{"compound": "Pb6SeTe5", "space_group": "P-3m1", "method": "MACE-MPA-0 (machine-learned potential)", "shear modulus (Hill average) [GPa]": 20.73, "Young's modulus (Hill average) [GPa]": 52.87, "elastic constant C11 [GPa]": 65.35, "elastic constant C12 [GPa]": 21.98, "elastic constant C13 [GPa]": 30.32, "elastic constant C33 [GPa]": 56.87}
{"compound": "Y2ScInN4", "space_group": "Cm", "method": "PET-MAD-S 1.6 (machine-learned potential)", "shear modulus (Hill average) [GPa]": 101.0, "Young's modulus (Hill average) [GPa]": 252.6, "Poisson's ratio (Hill average)": 0.250, "longitudinal speed of sound in a polycrystal [km/s]": 7.044, "transverse speed of sound in a polycrystal [km/s]": 4.069, "elastic Debye temperature [K]": 566.4}
{"compound": "InGaAlP3", "space_group": "Imm2", "method": "PET-MAD-S 1.6 (machine-learned potential)", "shear modulus (Hill average) [GPa]": 41.43, "Young's modulus (Hill average) [GPa]": 104.8}
{"compound": "AgMg2", "space_group": "P63/mmc", "method": "PET-OMAD-S (machine-learned potential)", "shear modulus (Hill average) [GPa]": 9.29, "Young's modulus (Hill average) [GPa]": 25.98, "elastic constant C11 [GPa]": 74.00, "elastic constant C12 [GPa]": 28.10, "elastic constant C13 [GPa]": 26.60, "elastic constant C33 [GPa]": 70.24}
{"compound": "Cd3ZnSe4", "space_group": "Pmm2", "method": "Stillinger-Weber (force field)", "shear modulus (Hill average) [GPa]": 30.86, "Young's modulus (Hill average) [GPa]": 78.37}
{"compound": "Li2AlInSe4", "space_group": "I-4", "method": "PET-OMAD-S (machine-learned potential)", "shear modulus (Hill average) [GPa]": 14.87, "Young's modulus (Hill average) [GPa]": 39.14, "highest zone-centre vibration of the computed cell [cm⁻¹]": 362.7, "energy of mixing from LiInSe2 and LiAlSe2 in the I-42d structure [meV/atom]": -0.521, "Poisson's ratio (Hill average)": 0.316, "longitudinal speed of sound in a polycrystal [km/s]": 3.708}
{"compound": "BiSbSe3", "space_group": "R3m", "method": "SevenNet-l3i5+D3(BJ) (machine-learned potential)", "shear modulus (Hill average) [GPa]": 17.72, "Young's modulus (Hill average) [GPa]": 46.11, "elastic constant C11 [GPa]": 73.64, "elastic constant C12 [GPa]": 30.25, "elastic constant C13 [GPa]": 28.48, "elastic constant C33 [GPa]": 41.72}
{"compound": "Al3InP4", "space_group": "P-43m", "method": "CHGNet 0.3.0 (machine-learned potential)", "shear modulus (Hill average) [GPa]": 13.77, "Young's modulus (Hill average) [GPa]": 38.69, "energy of mixing from InP and AlP in the F-43m structure [meV/atom]": -25.51, "Poisson's ratio (Hill average)": 0.405, "Vickers hardness (empirical estimate) [GPa]": 2.079, "longitudinal speed of sound in a polycrystal [km/s]": 5.341}
{"compound": "WSO6", "space_group": "R-3", "method": "PET-MAD-S 1.6 (machine-learned potential)", "shear modulus (Hill average) [GPa]": 138.4, "Young's modulus (Hill average) [GPa]": 305.1, "highest zone-centre vibration of the computed cell [cm⁻¹]": 979.3, "Poisson's ratio (Hill average)": 0.102, "longitudinal speed of sound in a polycrystal [km/s]": 6.917, "transverse speed of sound in a polycrystal [km/s]": 4.606}
{"compound": "Mg2AgAu", "space_group": "Fm-3m", "method": "PET-MAD-S 1.6 (machine-learned potential)", "shear modulus (Hill average) [GPa]": 29.58, "Young's modulus (Hill average) [GPa]": 78.82, "energy of mixing from MgAg and MgAu in the Pm-3m structure [meV/atom]": -35.11, "Poisson's ratio (Hill average)": 0.333}
{"compound": "In3GaAs2Sb2", "space_group": "Fmm2", "method": "PET-MAD-S 1.6 (machine-learned potential)", "shear modulus (Hill average) [GPa]": 24.89, "Young's modulus (Hill average) [GPa]": 64.05, "highest zone-centre vibration of the computed cell [cm⁻¹]": 220.1, "energy of mixing from In2AsSb and Ga2AsSb in the P-4m2 structure [meV/atom]": 7.818, "Poisson's ratio (Hill average)": 0.287, "Vickers hardness (empirical estimate) [GPa]": 3.758}
{"compound": "cubic gallium(III) arsenide", "method": "DFT-PBEsol", "shear modulus (Hill average) [GPa]": 42.91, "Young's modulus (Hill average) [GPa]": 106.7, "elastic constant C11 [GPa]": 108.9, "elastic constant C12 [GPa]": 49.36, "elastic constant C44 [GPa]": 54.83, "Poisson's ratio (Hill average)": 0.243, "measured": "shear modulus 46.6 GPa, Young's modulus 117 GPa, C11 118.8 GPa (single crystal, 298 K, adiabatic), C12 53.2 GPa (zincblende, single crystal, pure), C44 59.6 GPa (zincblende), Poisson's ratio 0.24"}
{"compound": "Au4Ag", "space_group": "R-3m", "method": "EAM (force field)", "shear modulus (Hill average) [GPa]": 29.68, "Young's modulus (Hill average) [GPa]": 83.54, "elastic constant C11 [GPa]": 203.7, "elastic constant C12 [GPa]": 132.0, "elastic constant C13 [GPa]": 118.7, "elastic constant C33 [GPa]": 206.7}
{"compound": "GaAlSe3", "space_group": "Cc", "method": "MACE-MPA-0 (machine-learned potential)", "shear modulus (Hill average) [GPa]": 20.62, "Young's modulus (Hill average) [GPa]": 50.94, "Poisson's ratio (Hill average)": 0.235, "longitudinal speed of sound in a polycrystal [km/s]": 3.731, "transverse speed of sound in a polycrystal [km/s]": 2.196, "elastic Debye temperature [K]": 244.9}
{"compound": "Ag4In7Bi", "space_group": "Amm2", "method": "MACE-MPA-0 (machine-learned potential)", "shear modulus (Hill average) [GPa]": 8.54, "Young's modulus (Hill average) [GPa]": 24.10, "Poisson's ratio (Hill average)": 0.411}
{"compound": "MnFePtNi", "space_group": "R3m", "method": "MACE-MPA-0 (machine-learned potential)", "remark": "not the ground state", "shear modulus (Hill average) [GPa]": 61.07, "Young's modulus (Hill average) [GPa]": 158.8, "elastic constant C11 [GPa]": 242.0, "elastic constant C12 [GPa]": 85.39, "elastic constant C13 [GPa]": 65.43, "elastic constant C33 [GPa]": 276.6}
{"compound": "zinc-blende indium(III) phosphide", "method": "CHGNet 0.3.0 (machine-learned potential)", "shear modulus (Hill average) [GPa]": 15.86, "Young's modulus (Hill average) [GPa]": 42.52, "elastic constant C11 [GPa]": 62.52, "elastic constant C12 [GPa]": 35.32, "elastic constant C44 [GPa]": 17.58, "Poisson's ratio (Hill average)": 0.340, "measured": "shear modulus 34 GPa, Young's modulus 89 GPa, C11 102 GPa (cubic, single crystal, 298 K), C12 56.1 GPa (zincblende, 300 K), C44 46 GPa, Poisson's ratio 0.36"}
{"compound": "V2TaNbO8", "space_group": "Pm", "method": "SevenNet-l3i5 (machine-learned potential)", "shear modulus (Hill average) [GPa]": 61.61, "Young's modulus (Hill average) [GPa]": 164.2, "highest zone-centre vibration of the computed cell [cm⁻¹]": 806.0, "energy of mixing from VNbO4 and VTaO4 in the Pmn21 structure [meV/atom]": 0.751}
{"compound": "tungstic oxide (WO3)", "space_group": "Cmcm", "method": "PET-OMAD-S (machine-learned potential)", "shear modulus (Hill average) [GPa]": 68.36, "Young's modulus (Hill average) [GPa]": 180.2, "Poisson's ratio (Hill average)": 0.318, "longitudinal speed of sound in a polycrystal [km/s]": 6.089, "transverse speed of sound in a polycrystal [km/s]": 3.148, "elastic Debye temperature [K]": 435.9, "measured": "WO3 (phase not stated): Debye temperature 380 K (1 to 55 K, calorimetric, heat capacity)"}
{"compound": "Sn2SiGeO8", "space_group": "P1", "method": "MACE-MPA-0 (machine-learned potential)", "shear modulus (Hill average) [GPa]": 16.10, "Young's modulus (Hill average) [GPa]": 37.05, "highest zone-centre vibration of the computed cell [cm⁻¹]": 957.1, "Poisson's ratio (Hill average)": 0.150, "longitudinal speed of sound in a polycrystal [km/s]": 3.364, "transverse speed of sound in a polycrystal [km/s]": 2.158}
{"compound": "Zr2CN", "space_group": "P4/mmm", "method": "MACE-MPA-0 (machine-learned potential)", "shear modulus (Hill average) [GPa]": 179.7, "Young's modulus (Hill average) [GPa]": 437.0, "energy of mixing from ZrN and ZrC in the Fm-3m structure [meV/atom]": -62.77}
{"compound": "zinc-blende SiGe", "space_group": "F-43m", "method": "PET-MAD-S 1.6 (machine-learned potential)", "shear modulus (Hill average) [GPa]": 47.40, "Young's modulus (Hill average) [GPa]": 118.2, "elastic constant C11 [GPa]": 123.8, "elastic constant C12 [GPa]": 55.04, "elastic constant C44 [GPa]": 58.76, "Poisson's ratio (Hill average)": 0.247}
{"compound": "ZrW3O8", "space_group": "P1", "method": "PET-OMat-S (machine-learned potential)", "remark": "doubtful: it relaxed to a cell whose proportions differ from the given one's by over 8%", "shear modulus (Hill average) [GPa]": 94.82, "Young's modulus (Hill average) [GPa]": 248.2, "highest zone-centre vibration of the computed cell [cm⁻¹]": 698.5, "Poisson's ratio (Hill average)": 0.309, "longitudinal speed of sound in a polycrystal [km/s]": 6.132, "transverse speed of sound in a polycrystal [km/s]": 3.227}
{"compound": "Si4Ge3C", "space_group": "P-43m", "method": "PET-OMat-S (machine-learned potential)", "shear modulus (Hill average) [GPa]": 50.60, "Young's modulus (Hill average) [GPa]": 128.1, "energy of mixing from SiGe and SiC in the F-43m structure [meV/atom]": 251.9, "Poisson's ratio (Hill average)": 0.266, "Vickers hardness (empirical estimate) [GPa]": 7.641, "longitudinal speed of sound in a polycrystal [km/s]": 6.415}